Formula & Space group & System & Method & Result & observed \\
\hline
BrPb$_2$Sb & P3m1 & +0.75% equibiaxial strain in (0001) & r²SCAN & a-axis length 4.573 Å; unit-cell parameter c 8.599 Å; crystal density 6.570 g/cc; mean nearest-neighbor separation 3.107 Å; shortest Br–X distance (X in the first shell) 3.145 Å; d$_{max}$ from Br to its first coordination shell 3.486 Å & - \\
Hf$_5$N$_6$Nb & P$\bar{3}$m1 & +0.5% equibiaxial strain in (0001) & LDA & volume 11.1 A^3/atom & - \\
Ga$_2$InN$_3$ & I$\bar{4}$m2 & +2% equibiaxial strain in (001) & GFN1-xTB (tight binding) & lowest zone-center optical phonon frequency (negative if imaginary) 89.37 1/cm & - \\
MgO$_2$Sn & P4mm & - & rVV10 & calculated bandgap 1.53 eV & - \\
Cd$_3$Mg$_2$O$_8$Zn$_3$ & P3m1 & -2.4% strain applied along the [0001] axis & LDA & volume 12.9 A^3/atom & - \\
AlInS$_3$ & P6$_3$/mmc & - & LDA & Debye temperature from elastic wave velocities 363.7 K & - \\
In$_2$Pt & Fm$\bar{3}$m & 4 GPa & GGA-PBEsol & lowest zone-center optical phonon frequency (negative if imaginary) 149.1 1/cm & - \\
ordered Hf$_{0.5}$Zr$_{0.5}$N & P2/m & - & SevenNet-l3i5 (machine-learned potential) & energy relative to the ordered C2/m structure 9.377 meV/atom & - \\
Ga6AlAs7 & R3m & +3% uniaxial strain along [1-100] & GGA-PBEsol & mean ε$_{trans}$ -0.663 % & - \\
B2 GaRu & Pm$\bar{3}$m & - & WC & volume 13.5 A^3/atom & volume = 13.64 Å³/atom (diffraction) \\
KLaO$_6$Ti$_2$ & Amm2 & - & GGA-PBEsol & a-axis length 7.812 Å; unit-cell edge length b 5.501 Å; unit-cell parameter c 5.501 Å; crystal density 5.194 g/cc; mean nearest-neighbor separation 2.088 Å & - \\
ordered CdS$_{0.5}$Se$_{0.5}$ & I2$_1$2$_1$2$_1$ & +2% equibiaxial strain in (001) & r²SCAN & average electron effective mass 0.12 m₀ & - \\